When Sn4SiSe10 [P-3m1] is calculated with MACE-MPA-0+D3(BJ) (machine-learned potential), the bulk modulus K is 29 GPa.
When MoSSe (P3m1) is measured, the band gap is 1.96 eV (film, 1 layer, 13 K, scanning tunnelling spectroscopy). When MoSSe [P-3m1] is calculated with GFN1-xTB (tight binding) (remark: doubtful: it relaxed to a cell whose proportions differ from the given one's by over 8%), the calculated bandgap energy is 1.0 eV.
When GdScO3 [Pnma] (+3% uniaxial strain along [100], other dimensions held) is calculated with rigid-ion Morse (force field), the E_strained − E_unstrained is 10.35 meV/atom and the applied uniaxial stress (σ > 0 for tension) is 8.423 GPa.
We ran PET-MAD-S 1.6 (machine-learned potential) on YSc2AlN4 [C2/m] and found that its formation energy is -1.8 eV atom⁻¹.
When Ge3SiO8 [P2] is calculated with DFT-LDA, the calculated bandgap energy is 1.9 eV.
We ran RPBE on a sheet of GeSb2S4 (biaxial in-plane strain ε = +1%) (remark: doubtful) and found that its ionization potential (IP) is 5.0 eV.
When Al8P5As3 [Pm] is calculated with r2SCAN meta-GGA, the hole effective mass (harmonic mean over directions) is 0.381 m0.
When SnSi3 [P3m1] is calculated with GFN1-xTB (tight binding), the volume is 24 Å3/atom.